{"compound": "tetragonal CO2", "space_group": "P42/mnm", "system": "at a pressure of 2 GPa", "method": "vdW-DF3-opt1", "volume per atom [A^3/atom]": 11.8, "measured": "CO2 (Pa-3) at ambient pressure: volume 14.82 Å³/atom (150 K, diffraction)"}
{"compound": "C24H20O4", "space_group": "P21/c", "system": "at 4 GPa", "method": "rVV10", "volume per atom [A^3/atom]": 7.7, "measured": "C24H20O4 (P21/c) at ambient pressure: volume 9.59 Å³/atom (270 K, diffraction)"}
{"compound": "Sr2Co2O5", "space_group": "P4/mmm", "method": "DFT (PBEsol)", "remark": "doubtful", "optical reflectivity at a wavelength of 589 nm [%]": 59.89, "n(589 nm)": 1.359, "k (589 nm)": 2.826, "n(193 nm)": 1.677, "k (193 nm)": 0.654}
{"compound": "tetragonal Ti2RuNi2Si5", "space_group": "I4mm", "system": "I4mm ordering, 69% unlike pairs", "method": "HSEsol", "average DOS within approximately ±0.4 eV of the Fermi level [states/eV per atom]": 0.333}